Computed values

## LaBiAl2O6 (R32), -1% biaxial strain in the (0001) plane
DFT-PBEsol results
strain energy per atom: 2.982 meV per atom
average in-plane normal stress (+ tensile, − compressive): -4.521 GPa

## MnBi2Te4, two-dimensional crystal, +0.8% biaxial strain in its plane
DFT-HSE06 results
remark: doubtful: the step to a band edge, which was taken from another method's bands, may not hold here
theoretical VBM–CBM gap: 1.51 eV

## ordered GaSb0.5As0.5 (P-4m2)
PET-OMat-S (machine-learned potential) results
ΔE_f: -0.21 eV/atom

## Al2NbSbO8 (Cm)
MACE-MPA-0 (machine-learned potential) results
bulk modulus: 165 GPa

## β-CuCl, +2% uniaxial strain along [1-100], other dimensions held
GFN1-xTB (tight binding) results
lowest ω_opt(Γ) (< 0 if imaginary): 52.59 cm-1

## Mg2CdZnO4 (Pm)
DFT-r2SCAN results
directional harmonic mean hole mass ⟨1/m_h*⟩⁻¹: 0.988 m0

## Pb2Sc2Se5 (P-3m1), P-3m1 order with 29% unlike pairs
rev-vdW-DF2 results
length of lattice vector a: 4.051 Å
unit-cell edge length c: 16.74 Å
theoretical density: 6.275 g/cm3
mean NN distance: 2.826 Å

## CaCu2O4 (I41/a), -4.5% biaxial strain in the (001) plane, other dimensions held
DFT-r2SCAN results
remark: doubtful
directional harmonic mean hole mass ⟨1/m_h*⟩⁻¹: 3.423 m0

## MgCdSn2O6 (Cm), -3% uniaxial strain along [100], other dimensions held
DFT-PBE results
strain energy per atom: 5.686 meV per atom
uniaxial stress (+ tensile, − compressive): -4.106 GPa

## ZrTe2 (P-3m1), +1.5% biaxial strain in the (0001) plane
DFT (LDA) results
theoretical VBM–CBM gap: 0.00 eV

## Zn4ZrN2As2 (P4/mmm)
DFT-PBEsol results
lowest ω_opt(Γ) (< 0 if imaginary): -43.24 cm-1

## Al
DFT-PBEsol results
cell volume per atom: 16.2 Å³/atom
experiment: volume = 16.60 Å³/atom (diffraction)

## HfSiTe, sheet
DFT-r2SCAN results
workfunction: 4.74 eV

## ZrNb2TaSi8 (C222), +2.4% biaxial strain in the (001) plane
DFT-r2SCAN results
cell volume per atom: 15.6 Å³/atom

## Sc2GaAlO6 (R3)
GW (G0W0@PBE) results
theoretical minimum direct band gap: 6.965 eV

## VSeO4 (P2_1/c)
DFT-r2SCAN results
maximum local spin moment: 1.060 μ_B

## ordered AlSb0.75As0.25 (P-43m)
DFT (LDA) results
directional harmonic mean hole mass ⟨1/m_h*⟩⁻¹: 0.189 m0

## CoFe2CrO6 (C2/m)
PBE+U results
theoretical lowest unoccupied minus highest occupied band energy on the Brillouin-zone sampling grid (can exceed the band gap, 0 if smaller than 0.1 eV): 0.19 eV

## β-Si3N4, +0.5% uniaxial strain along [0001]
non-SCC DFTB (tight binding) results
strain energy per atom: 0.427 meV per atom
uniaxial stress (+ tensile, − compressive): 2.627 GPa

## Ta2MoCo9 (R3m)
MACE-MPA-0 (machine-learned potential) results
bulk modulus: 232 GPa

## CdSnTeSe (P-6m2), on the lattice of CdGeTeSe
rev-vdW-DF2 results
mean NN distance: 2.770 Å
average distance from the Sn site to its 4 nearest neighbors: 2.855 Å

## RbBe2BO3F2 (R32), on the lattice of KBe2BO3F2
AM05 results
theoretical VBM–CBM gap: 6.57 eV
experiment: unstrained RbBe2BO3F2 (R32): optical gap = 7.75 eV (UV absorption edge)

## La4ZrSi2O12 (R-3)
DFT-r2SCAN results
theoretical VBM–CBM gap: 4.37 eV

## CrNbO4 (I-4m2), +3% biaxial strain in the (001) plane
DFT-r2SCAN results
maximum local spin moment: 2.863 μ_B
average in-plane normal stress (+ tensile, − compressive): 11.53 GPa